First-principles data

PBEsol run on NiCuTe (space group F4̄3m, No. 216), (110) slab, 4.1 Å thick layer finished: calculated bandgap energy = 0.00 eV
PBEsol+DMFT run on La₂IrRh₂Hg (space group C2/m, No. 12) finished: calculated bandgap energy = 0.00 eV
optB86b-vdW run on elemental manganese (Mn) (space group Cmcm, No. 63) finished: calculated bandgap energy = 0.00 eV; vs expt.: Mn (P4132): band gap = 0 eV (a metal, no gap)
WC run on Ca2CoTeO6 (space group P21/c), (010) surface, 8.4 Å film finished: calculated bandgap energy = 0.31 eV
HISS run on GaAl₃P₃As (space group P3m1, No. 156), (112̄0) slab, 7.8 Å thick layer finished: calculated bandgap energy = 2.84 eV
HISS run on CaPdNiP2 (space group I-4m2), (100) surface, 6.0 Å film finished: calculated bandgap energy = 0.00 eV
HSE06 run on Rb₂NaAs (space group P6₃/mmc, No. 194) finished: calculated bandgap energy = 0.62 eV
r2SCAN run on La2ZnPtO6 (space group P21/c), (010) surface, 8.6 Å film finished: calculated bandgap energy = 0.69 eV
HSE06 run on CaYCuTe₃ (space group P2₁/m, No. 11), (010) slab, 8.4 Å thick layer finished: calculated bandgap energy = 2.09 eV
r2SCAN+D3(BJ) run on VSn₂Se₆ (space group R3̄, No. 148) (remark: not the ground state; doubtful) finished: calculated bandgap energy = 0.00 eV
HSE06 run on Sc₅Bi₄Se (space group I4/mmm, No. 139), (100) slab, 8.3 Å thick layer finished: calculated bandgap energy = 0.00 eV
HSE06 run on Cs₃RbNi₂Bi₄ (space group Amm2, No. 38) finished: calculated bandgap energy = 0.91 eV
HSEsol run on CaAuBiSe₃ (space group P2₁/m, No. 11), (010) slab, 8.1 Å thick layer finished: calculated bandgap energy = 1.78 eV
r2SCAN run on Ti₃V, thin film exposing the (110) face, with a thickness of about 11 Å finished: calculated bandgap energy = 0.00 eV
HSE12s run on BaFeCoP2 (space group I-4m2), (100) surface, 3.7 Å film finished: calculated bandgap energy = 0.00 eV
r2SCAN+SOC run on ZnInAsSe (space group R3m, No. 160), (112̄0) slab, 8.3 Å thick layer finished: calculated bandgap energy = 1.62 eV
AM05 run on Mn₂CoZn (space group F4̄3m, No. 216), (110) slab, 6.0 Å thick layer (remark: doubtful) finished: calculated bandgap energy = 0.00 eV
mBEEF run on Rb3K5Pd4S4Se4 (space group P1) finished: calculated bandgap energy = 1.47 eV
r2SCAN+SOC run on K₂HgGeSe₄ (space group I4̄2m, No. 121), (100) slab, 15.9 Å thick layer finished: calculated bandgap energy = 1.92 eV
HISS run on Hf₂TiS₅Se (space group Cm, No. 8), isolated sheet, 3L finished: calculated bandgap energy = 1.61 eV
HSE06 run on MgCd₄O₅ (space group I4/mmm, No. 139) finished: calculated bandgap energy = 1.19 eV
HSE06 run on zirconium orthogermanate (ZrGeO₄) (space group I4₁/amd, No. 141), (110) slab, 7.1 Å thick layer finished: calculated bandgap energy = 5.19 eV
LDA run on silver aluminum disulfide (AgAlS₂) (space group Pna2₁, No. 33) finished: calculated bandgap energy = 1.91 eV; vs expt.: AgAlS2 (I-42d): band gap = 3.13 eV (single crystal, room-temperature gap)
rev-vdW-DF2 run on Ti₂Zn₅Si (space group Pbam, No. 55), (100) slab, 5.5 Å thick layer finished: calculated bandgap energy = 0.00 eV